DFT results

MACE-MPA-0+D3(BJ) (machine-learned potential) gives a neutral copper interstitial defect in SnCdNa2Cl6 in R3, no. 146 (30-site supercell, all Δμ = 0 relative to the elemental phases) a formation energy of 1.60 eV.

HSE06 gives a neutral Ta vacancy in Ca2LaTaN4 in Pmn21 (32-atom cell) a mean outward shift of the defect site's first shell of neighbours of 0.523 Å and a largest shift of a host atom of 1.137 Å.

OFR2 gives the neutral lanthanum self-interstitial in Al7AgLa2 in P-4m2, no. 115 (cell size N_atoms = 30) a density of states within about 0.4 eV of the Fermi level of 0.440 states/eV per atom.

PBEsol gives GaIn4Hf2 in P4/mbm, no. 127 a volume of 21.6 Å³ per atom.

MS-PBEl predicts that the Al2AuTi3 (010) surface in Cmmm, no. 65 (film 17.6 angstroms in thickness) has a density of states within about 0.2 eV of the Fermi level of 1.057 states/eV per atom.

vdW-DF-C09 predicts that Zr2TaS6 in C2/m (remark: doubtful: it includes the strain energy of another functional's geometry) has a formation energy of -1.61 eV per atom.

r2SCAN predicts that the (101) surface of Ba2La4Sb3O2 in I4/mmm (4.8 Å film) has a calculated band gap of 0.00 eV.

PBEsol gives the AlGa2Pd2 (0001) surface in P-3m1, no. 164 (film 10.3 angstroms in thickness) a work function of 4.36 eV.

LDA (VWN) gives Ge5Sb3 in Pm-3m, no. 221 (remark: doubtful) a density of states within about 0.4 eV of the Fermi level of 0.505 states/eV per atom.

AM05 gives CuCaSrGe2Si in Fmmm, no. 69 a density of states within about 0.4 eV of the Fermi level of 0.258 states/eV per atom.

Experiment gives PbCsI3 (orthorhombic perovskite, Pnma) an ionisation energy of 6.25 eV (film, UPS with fitted band onset). HSE12s gives the PbCsI3 (110) surface in Cmcm, no. 63 (film 9.0 angstroms in thickness) an ionization potential of 6.11 eV.

r2SCAN+D3(BJ)-ATM predicts that a 2D sheet of ZrS2I2 in P-1, no. 2 (thickness 1 layer) has an ionization potential of 6.34 eV.

HSE06 gives the ordered Mg0.25Cd0.75S0.25Se0.75 (010) surface in Cm, no. 8 (film 6.4 angstroms in thickness) a calculated smallest direct gap of 2.921 eV.

r2SCAN gives strontium-site calcium in Al2Mg6Sr in P4/mmm, no. 123 (substituted fraction x = 1/4) a density of states within about 0.4 eV of the Fermi level of 0.376 states/eV per atom.

HSE06 gives the ordered CdS0.6Se0.2Te0.2 (010) surface in Imm2, no. 44 (film 6.4 angstroms in thickness) an ionization potential of 5.68 eV.

PBEsol predicts that the La2NSeF (010) surface in C2/m, no. 12 (film 8.1 angstroms in thickness) has an electron affinity of 2.10 eV.

HSE03 predicts that neutral antisite zirconium on the tin sublattice (6-fold site) in SnCuZr in P31m, no. 157 (cell size N_atoms = 27) has a density of states within about 0.4 eV of the Fermi level of 0.472 states/eV per atom.

r2SCAN+SOC predicts that the Na3Ba3PBi2 (10-10) surface in P-62m, no. 189 (film 7.2 angstroms in thickness) (remark: doubtful: it includes the strain energy of another functional's geometry) has a surface energy of 0.62 J/m².

HSE06 predicts that a neutral boron interstitial defect in CsCl-type TlLa (32-atom host supercell, La-rich regime) (remark: doubtful: it includes the strain energy of another functional's geometry) has a formation energy of 1.37 eV.

GFN1-xTB (tight binding) predicts that Ge8SiC in Imm2, no. 44 has a density of states within about 0.4 eV of the Fermi level of 0.097 states/eV per atom.

PBEsol predicts that La3AgAu in Cmcm has a formation energy of -0.38 eV per atom.

PBEsol predicts that V substituting for Ge in Hf2Ge in I4/mcm (1 in 8) has a substitution energy of 3.21 eV.

HSE06 predicts that oxygen-site sulfur in NiCa4O6 in R-3c, no. 167 (substituted fraction x = 1/24) has a calculated widest gap near the Fermi level of 2.551 eV and a calculated gap between filled and empty levels of 2.551 eV.

r2SCAN gives N substituting for Ni (site 1 of 2) in SrNi4O8 in R-3m (6.25% N) a spin polarisation near the Fermi level of 48.34 % and a net spin moment of the cell of 6.996 μB.